Simulation summary

CuPt-ordered Ga0.5Al0.5As, -0.75% uniaxial strain along [0001]; DFT (PBEsol); conduction-band effective mass 0.06 m_e
BiSbTe3, sheet; HSEsol; computed E_g (direct) 1.398 eV
MgCdTe2 (I-42d); SevenNet-l3i5+D3(BJ) (machine-learned potential); volume 33.8 Å³/atom
CaMnN2 (P63/mmc), spins ferromagnetic; DFT (PBEsol); computed electronic band gap 0.00 eV
HfMoS5 (Pmn21, No. 31); DFT (r2SCAN); computed electronic band gap 0.00 eV
Ba3Ti2SnO9 (Pmm2), +1.6% uniaxial strain along [100], other dimensions held; DFT (PBE); computed E_g (direct) 2.329 eV
Co3NiSi8 (R-3m, No. 166), at 20 GPa; PW91; volume 11.8 Å³/atom
TiCo2Ni (P4/mmm, No. 123), -1.6% biaxial strain in the (100) plane; DFT (PBEsol); DOS within ~0.2 eV of E_F 0.990 states/eV per atom; mean Fermi velocity ⟨v_F⟩ 2.329 10⁵ m/s; degree of spin polarisation around E_F -43.73 %; maximum local spin moment 0.874 Bohr magnetons; strain energy 5.484 meV atom⁻¹; average of the two in-plane principal stresses (tension taken as positive) -4.652 GPa
ordered Si1.5Ge1.5N4 (Pm, No. 6); DFT (r2SCAN); conduction-band effective mass 0.37 m_e
zinc-blende ZnSe; DFT (PBEsol); Poisson's ratio from the Hill-averaged bulk and shear moduli 0.307; polycrystalline P-wave velocity 4.400 km s⁻¹; speed of sound (shear waves, polycrystal) 2.322 km s⁻¹; elastic-constant Debye temperature T_D 274.0 K; vs experiment: Poisson's ratio = 0.28 (sphalerite, CVD material), longitudinal speed of sound = 4.37 km/s, transverse speed of sound = 2.46 km/s, Debye temperature = 276 K
PbGe4Se2Te3 (Cm, No. 8); PET-MAD-S 1.6 (machine-learned potential); volume 27.9 Å³/atom
zinc-blende GaAs, -1% uniaxial strain along [001]; GFN1-xTB (tight binding) (remark: without LO-TO splitting); highest-frequency Γ mode without LO–TO splitting 215 cm-1; vs experiment: unstrained GaAs (F-43m): highest zone-centre phonon = 268.2 cm⁻¹ (far-infrared ellipsometry)